DFT results

Formula, Space group, Method, Volumetric mass density [g/cm3], Mean nearest-neighbour distance [Å], a-axis lattice constant [Å], Lattice constant b [Å], Unit-cell parameter c [Å], Minimum nearest-neighbour distance for Zr [Å], measured
zirconium oxide ZrO2, Pca2_1, r²SCAN, 5.986, 2.068, 5.287, 5.073, 5.098, 2.038, "a = 5.26, b = 5.068, c = 5.077 Å (diffraction, on the paper's own axes); ZrO2 (phase not stated): density 6.1 g/cm³ (ceramic, approximate value)"